Crystal  Space group  Case  Theory  Calculated E_gap [eV]  lab value
Mg3Zr2  R-3m  -  HSE06  0.00  -
CdZn2S3 (1 0 0)  Imm2  slab thickness = 7.7 Å  HSE06  3.19  -
Mg5Zn4Al4 (1 0 1)  I4/m  slab thickness = 11.3 Å  HSE06  0.00  -
MgZr6Bi2 (10-10)  P-62m  slab thickness = 6.7 Å  HSE06  0.00  -
Ta3Mo8 (1 1 0)  C2/m  slab thickness = 8.3 Å  rev-vdW-DF2  0.00  -
Fe3Pd5 (1 1 0)  P4/mmm  slab thickness = 7.6 Å  HSEsol  0.00  -
Sr2GaNbO6 (1 0 0)  I4/m  slab thickness = 5.5 Å  PBEsol  3.50  bulk Sr2GaNbO6 (I4/m): band gap = 3.8 eV (powder, diffuse reflectance)
AgTeI  C2/m  (010) surface, 8.4 Å film  r2SCAN  0.00  -
Mn4AlC2As  P-6m2  -  PBEsol+DMFT  0.00  -
ScHfAg (0 0 1)  Pnma  slab thickness = 6.0 Å  HSE03  0.00  -
CsNa2TaS4 (1 0 0)  I-42m  slab thickness = 14.4 Å  HSE06  3.34  -
CsNa2F3 (0 1 0)  Immm  slab thickness = 4.6 Å  HSE12s  7.35  -